First-principles data

With r2SCAN, we obtain for Co₃VPO₈ in C2/m a magnetic moment of 0.00 μB/atom.
With GW (G₀W₀@PBE), we obtain for ZnPtF₆ in R3̄ (+1% [112̄0] uniaxial strain) a theoretical Eg^dir of 5.109 eV.
Calculations on Pb2ZnSTe2 in P3m1 with HSEsol yield a theoretical Eg^dir of 1.688 eV.
Calculations on SiO₂ in P6₃22 (ε_biax = +1.2% in the (0001) plane) with PBE (remark: doubtful) yield a hole effective mass (harmonic mean over directions) of 1.701 m_e.
With PBE, we obtain for Ca2HfVO6 in P4/mmm (remark: doubtful) a largest atomic spin magnetic moment of 0.652 μB.
With LAK, we obtain for TiMo₃N₄ in P6̄m2 a D(E) averaged from about 0.2 eV below to about 0.2 eV above EF of 0.414 states/eV per atom.
With SevenNet-0 (machine-learned potential), we obtain for Fe₃Co₄ in R3̄m (remark: without LO-TO splitting) a highest-frequency Γ mode without LO–TO splitting of 294 cm-1.
With PBE, we obtain for Pd2GeSi in P21 a formation energy of -0.34 eV per atom.
With revPBE, we obtain for Sr2HfRuO6 in I4/m a magnetic moment of 0.20 μB/atom.
With PBE, we obtain for SrFeNC₂ in P4/mmm a theoretical band gap of 0.00 eV.
Experiment gives unstrained CdTe (zincblende, F-43m) a band gap of 1.56 eV (300 K). With HSE06, we obtain for zinc-blende CdTe in F-43m (+0.8% uniaxial strain along [001]) a theoretical Eg^dir of 1.442 eV.
Calculations on WMoTe4 in P-6m2 (+1.6% biaxial strain in the (0001) plane) with HSE06@PBE yield a theoretical Eg^dir of 1.305 eV.
With PBEsol, we obtain for CsRbI₂ in P4/mmm (remark: without LO-TO splitting) a highest-frequency Γ mode without LO–TO splitting of 74 cm-1.
With PBE, we obtain for O3-NaScO₂ (ε_biax = +1.5% in the (0001) plane) a theoretical Eg^dir of 4.598 eV.
With PBE, we obtain for Ba₂BiTaO₆ in R3̄ (-3% biaxial (0001) strain at constant perpendicular cell length) (remark: doubtful) an energy difference ΔE with respect to the unstrained lattice of 30.68 meV atom⁻¹.
As measured, Li2Si2O5 (Ccc2) has a volume of 11.23 Å³/atom (293 K, diffraction). With PBEsol, we obtain for Li₂Si₂O₅ in Ccc2 a volume per atom of 11.4 Å³/atom.